Calculated properties

ZnSnPAs (Pmm2), +1% uniaxial strain along [010]; DFT-PBEsol; computed band gap Eg 0.00 eV
tetragonal WSnS₄ (I4̄, tetragonal); r2SCAN+rVV10; computed band gap Eg 0.84 eV
Ti6GaBSb (P-6), at 4 GPa; DFT-PBE; average volume per atom 15.6 Å^3/atom
hexagonal RuAg (P6̄m2, hexagonal); RPBE; formation energy 0.59 eV per atom
orthorhombic Mg₄H₇F (Amm2, orthorhombic); PET-MAD-S 1.6 (machine-learned potential); lowest q = 0 optical phonon frequency ν_opt (minus sign if imaginary) 121.9 1/cm
BiSbTe₃, ultrathin sheet; DFT-PBE; EA 4.43 eV
trigonal CdZnS₂ (P3m1, trigonal), -2% biaxial strain in the (11-20) plane; DFT-PBEsol; (112̄0) out-of-plane strain 2.226 %
alpha-Fe; DFT-PBEsol; average volume per atom 10.8 Å^3/atom [experimental value: volume 11.76 Å³/atom (298 K, diffraction)]
trigonal CaTiO₂S (P3m1, trigonal); MACE-MPA-0 (machine-learned potential); bulk modulus B 109 GPa
Mo₂Se₃Te, ultrathin sheet; DFT-PBE; a-axis length 3.379 Å; b-axis lattice constant 5.841 Å; nearest-neighbor distance averaged over all atoms 2.574 Å; out-of-plane distance between the outermost atoms 3.553 Å
O3-NaRhO₂; DFT-HSE06; computed direct band gap 3.486 eV [experimental value: band gap 1.8 eV (298 K, UV-vis diffuse reflectance)]
MgCaCl₄, ultrathin sheet; DFT-HSE06; ionization energy 9.17 eV
trigonal Cd₃MgS₂Se₂ (P3m1, trigonal); DFT-PBE (remark: without LO-TO splitting); maximum zone-center phonon frequency (no LO-TO splitting) 296 1/cm
GeSi2O6 (C2), -0.75% uniaxial strain along [001]; DFT-PBE; average volume per atom 13.6 Å^3/atom
LaAgOTe (P3m1); HSE06+D3(BJ); computed direct band gap 0.378 eV
double perovskite Cs₂AgInBr₆ (Fm3̄m, cubic); PBE+D3; average volume per atom 34.7 Å^3/atom
orthorhombic GaAlP₂ (Pmn2₁, orthorhombic); r2SCAN+D4; isotropic aggregate VS 4.098 km/s; Debye temperature derived from elastic moduli 497.3 K
rhombohedral Mg₂GeSnO₆ (R3, rhombohedral); DFT-PBEsol; formation energy -2.18 eV per atom
cubic Co₂RuSi (Fm3̄m, cubic); DFT-PBEsol; D_calc 8.861 g/cm³; nearest-neighbor distance averaged over all atoms 2.468 Å; a-axis length 5.700 Å; ⟨dNN⟩ (Ru site, 8-fold coordination) 2.468 Å
Sb2S3 (C2/m), +3% biaxial strain in the (001) plane; PBE+D3(BJ) (remark: doubtful); mean clamped-ion dielectric constant 13.82; n∞ (orientational average) 3.718 [experimental value: unstrained Sb2S3 (amorphous): refractive index 3.148 (at 633 nm, ellipsometry); unstrained Sb2S3 (phase not stated): electronic permittivity 9.5 (single crystal, along c, 90 K, far-infrared reflectivity)]
trigonal TiCo₆Pb₃Si₃ (P3m1, trigonal), on the lattice of TiCo6Ge3Si3; DFT-PBE; nearest-neighbor distance averaged over all atoms 2.349 Å; average distance from the Pb site to its first coordination shell 2.498 Å
monoclinic Sc₂GeSnO₇ (Cm, monoclinic); rigid-ion Morse (force field) (remark: doubtful: it relaxed to a cell whose proportions differ from the given one's by over 8%); average volume per atom 13.9 Å^3/atom
AlB7As8 (Imm2); GFN1-xTB (tight binding); average volume per atom 17.3 Å^3/atom
monoclinic V₂SeS (C2/m, monoclinic), -2.25% uniaxial strain along [010]; PET-MAD-S 1.6 (machine-learned potential); average volume per atom 14.3 Å^3/atom
PtIn2 (I4/mcm); DFT-PBE; D_calc 11.11 g/cm³; nearest-neighbor distance averaged over all atoms 2.857 Å; a-axis length 6.738 Å; lattice parameter c 5.590 Å; ⟨dNN⟩ (In site, 15-fold coordination) 3.308 Å [experimental value: PtIn2 (damiaoite, Fm-3m): density 10.94 g/cm³]
monoclinic GeSi₅N₈ (Pm, monoclinic), -0.75% biaxial strain in the (001) plane; DFT-PBE; electron band mass 0.47 m0
TiV2NbO8 (Pm); DFT-r2SCAN (remark: doubtful: it includes the strain energy of another functional's geometry); formation energy -2.83 eV per atom
cubic LaFe₄P₁₂ (Im3̄, cubic), -0.8% uniaxial strain along [111]; DFT-PBE; average volume per atom 14.1 Å^3/atom [experimental value: unstrained LaFe4P12 (Im-3): volume 14.13 Å³/atom (diffraction)]
PbSnI4 (R-3m); LDA (VWN); electron band mass 0.31 m0
cubic BaTiO₃, +1.6% biaxial strain in the (001) plane; PET-OMat-S (machine-learned potential); average volume per atom 13.4 Å^3/atom [experimental value: unstrained BaTiO3 (Pm-3m): volume 13.14 Å³/atom (298 K, diffraction)]
rhombohedral Ca₂Hg₃Ge (R3̄m, rhombohedral), +3% uniaxial strain along [11-20]; PET-OMat-S (machine-learned potential); strain energy per atom 1.833 meV/atom; uniaxial stress (+ tensile, − compressive) 0.358 GPa
In6PAs3Sb2 (P3m1), -1.2% biaxial strain in the (0001) plane; DFT-r2SCAN; density of states within about 0.4 eV of the Fermi energy 0.396 states/eV per atom; strain energy per atom 2.101 meV/atom; average in-plane stress (σxx + σyy)/2 (tensile > 0) -1.277 GPa